{"compound": "Sr2HfZrO6", "space_group": "I4/m", "method": "DFT (LDA)", "remark": "doubtful: it includes the strain energy of another functional's geometry", "mixing energy relative to SrZrO₃ and SrHfO₃ in the I4/mcm structure [meV per atom]": -0.075}
{"compound": "ordered InP₀.₅Sb₀.₅", "space_group": "P4̄m2, No. 115", "system": "neutral interstitial Sb (Sbᵢ), 32-atom simulation cell", "method": "DFT-PBEsol", "remark": "doubtful", "net spin magnetic moment per cell [μB]": 0.406, "largest on-site spin moment [μB]": 0.042}
{"compound": "Ge₂LaPd₂", "space_group": "I4/mmm, No. 139", "system": "Sr substituting for La (SrLa), 1 out of 5", "method": "rVV10", "remark": "doubtful: it includes the strain energy of another functional's geometry", "substitution energy E_sub [eV]": 0.66}
{"compound": "AlCNb₂ MAX phase", "space_group": "P6₃/mmc, No. 194", "system": "Mo substituting for Nb (MoNb), 1 out of 16", "method": "DFT-PBE", "DOS near E_F (about ±0.4 eV) [states/eV per atom]": 0.380}
{"compound": "ordered InP₀.₅As₀.₂₅Sb₀.₂₅", "space_group": "Cm, No. 8", "method": "PET-OMAD-S (machine-learned potential)", "V/N [Å3/atom]": 28.2}
{"compound": "SSeZr", "space_group": "P3m1, No. 156", "system": "two-dimensional structure, 1 ML", "method": "rev-vdW-DF2", "remark": "doubtful", "ionization potential (IP) [eV]": 5.92}
{"compound": "Hf3WO8", "space_group": "P-4m2", "method": "DFT-PBEsol", "lattice parameter a [Å]": 3.555, "cell parameter along the c axis [Å]": 10.05, "density [g cm⁻³]": 11.08, "⟨d_NN⟩ [Å]": 2.073, "average distance between Hf and its 8 nearest neighbours [Å]": 2.196}
{"compound": "AsKMg(112̄0) surface", "space_group": "P6₃mc, No. 186", "system": "6.7 Å thick", "method": "DFT-PBEsol", "ionization potential (IP) [eV]": 3.79}
{"compound": "ordered Hf₀.₂₅Ti₀.₇₅O₂", "space_group": "Immm, No. 71", "system": "neutral vacancy on the Ti sublattice (VTi) (site 2 of 2), 36-atom simulation cell", "method": "hybrid DFT (HSE06)", "calculated HOMO-LUMO gap [eV]": 0.000}
{"compound": "ferroelectric lithium niobate(112̄0) surface", "system": "5.1 Å thick", "method": "HSE06@PBE", "ionization potential (IP) [eV]": 7.79}
{"compound": "Cd2SSe", "space_group": "P4/mmm", "system": "neutral S-on-Se antisite, 32-atom cell", "method": "DFT-PBEsol", "average outward displacement of the defect's nearest neighbors [Å]": -0.054, "maximum host-atom displacement [Å]": 0.056}
{"compound": "anti-PbCl2-type rubidium sulfide(010) surface", "system": "5.0 Å thick", "method": "SCAN", "calculated minimum vertical band gap [eV]": 1.593}
{"compound": "strontium chloride(100) surface", "space_group": "Pnnm, No. 58", "system": "13.2 Å thick", "method": "HSE06@PBE", "conduction band minimum below the vacuum level [eV]": 2.13}
{"compound": "silicon carbide", "space_group": "P6₃mc, No. 186", "system": "neutral interstitial Cu atom (Cuᵢ), biaxially strained by +3.6% in the (0001) plane, cell of 32 atoms", "method": "DFT-PBE", "maximum host-atom displacement [Å]": 0.115}
{"compound": "TaVTeSe7", "space_group": "P1", "method": "DFT-PBE", "density [g cm⁻³]": 6.494, "⟨d_NN⟩ [Å]": 2.628, "lattice parameter a [Å]": 5.930, "unit-cell edge length b [Å]": 6.080, "cell parameter along the c axis [Å]": 6.471, "average distance between Te and its 5 nearest neighbours [Å]": 2.894}
{"compound": "CoMo₄Ni₂Pt", "space_group": "P4/mmm, No. 123", "method": "DFT-PBEsol", "lattice parameter a [Å]": 3.716, "cell parameter along the c axis [Å]": 7.683, "density [g cm⁻³]": 11.82, "⟨d_NN⟩ [Å]": 2.608, "average distance between Co and its 12 nearest neighbours [Å]": 2.610}
{"compound": "ordered Hg₀.₅Zn₀.₅Te(112̄0) surface", "space_group": "R3m, No. 160", "system": "6.7 Å thick", "method": "WC", "conduction band minimum below the vacuum level [eV]": 3.95}
{"compound": "PtSe₄Sn", "space_group": "P2/m, No. 10", "system": "two-dimensional structure, 1 ML", "method": "DFT (LDA)", "calculated minimum vertical band gap [eV]": 1.249}
{"compound": "ordered PbS₀.₅Se₀.₂₅Te₀.₂₅", "space_group": "P2/m, No. 10", "system": "neutral Pb on the S site (PbS) (site 1 of 2), 32-atom simulation cell", "method": "DFT-PBEsol", "remark": "doubtful: the moment doesn't fit the electron count, so bands are partly filled on this k-mesh", "calculated HOMO-LUMO gap [eV]": 0.000}
{"compound": "HfNTi", "space_group": "Pmn2₁, No. 31", "method": "DFT-PBE", "DOS near E_F (about ±0.2 eV) [states/eV per atom]": 0.448}
{"compound": "Se₅Te", "space_group": "C2, No. 5", "system": "biaxially strained by +1.5% in the ordered crystal's own (010) plane", "method": "DFT-PBEsol", "lattice parameter a [Å]": 12.83, "unit-cell edge length b [Å]": 3.995, "cell parameter along the c axis [Å]": 7.218}
{"compound": "HgCdTe2", "space_group": "P-4m2", "method": "Stillinger-Weber (force field)", "arithmetic mean of the Voigt and Reuss shear moduli [GPa]": 17.07, "VRH Young's modulus [GPa]": 45.15, "elastic tensor component C11 [GPa]": 67.39, "elastic tensor component C12 [GPa]": 26.27, "elastic tensor component C13 [GPa]": 33.76, "elastic tensor component C33 [GPa]": 59.77}
{"compound": "ordered In₀.₇₅Ga₀.₂₅Se", "space_group": "Pm, No. 6", "method": "PBE+D3(BJ)", "average distance between In and its 4 nearest neighbours [Å]": 2.674, "average distance between Ga and its 4 nearest neighbours [Å]": 2.542}
{"compound": "ferroelectric LiTaO3", "space_group": "R3c", "system": "(11-20) surface, 10.4 Å film", "method": "WC", "ionization potential (IP) [eV]": 6.67}
{"compound": "SiGe2N4", "space_group": "P21/m", "system": "(010) surface, 7.6 Å film", "method": "PBE0@PBE", "conduction band minimum below the vacuum level [eV]": 4.22}
{"compound": "SeTe₂Zn₃", "space_group": "Cm, No. 8", "method": "DFT (r2SCAN)", "remark": "doubtful: it includes the strain energy of another functional's geometry", "formation energy [eV/atom]": -0.64}
{"compound": "rutile WO2", "space_group": "P42/mnm", "system": "(110) surface, 7.0 Å film", "method": "DFT (r2SCAN)", "DOS near E_F (about ±0.2 eV) [states/eV per atom]": 0.383}
{"compound": "GeSiW(110) surface", "space_group": "I4mm, No. 107", "system": "7.0 Å thick", "method": "PET-MAD-S 1.6 (machine-learned potential)", "γ_surf [J m-2]": 1.82}
{"compound": "niobium monoxide(110) surface", "space_group": "Pm3̄m, No. 221", "system": "6.9 Å thick", "method": "DFT (r2SCAN)", "DOS near E_F (about ±0.2 eV) [states/eV per atom]": 0.651}
{"compound": "tungsten diphosphide(100) surface", "space_group": "C2/m, No. 12", "system": "11.1 Å thick", "method": "RPBE", "DOS near E_F (about ±0.2 eV) [states/eV per atom]": 0.432}
{"compound": "tetragonal stannous fluoride", "system": "In substituting for Sn (InSn), doped with 12.5% indium", "method": "PBE0@PBE", "remark": "doubtful", "calculated largest E_g near the Fermi energy [eV]": 2.033}
{"compound": "Al₂GaN₃", "space_group": "Cm, No. 8", "system": "neutral interstitial Cu atom (Cuᵢ), 24-atom simulation cell", "method": "DFT-PBEsol", "calculated largest E_g near the Fermi energy [eV]": 2.476, "calculated HOMO-LUMO gap [eV]": 0.000, "experiment": "Al2GaN3 (alloy, P63mc): band gap 4.87 eV (film, optical transmittance and reflectance)"}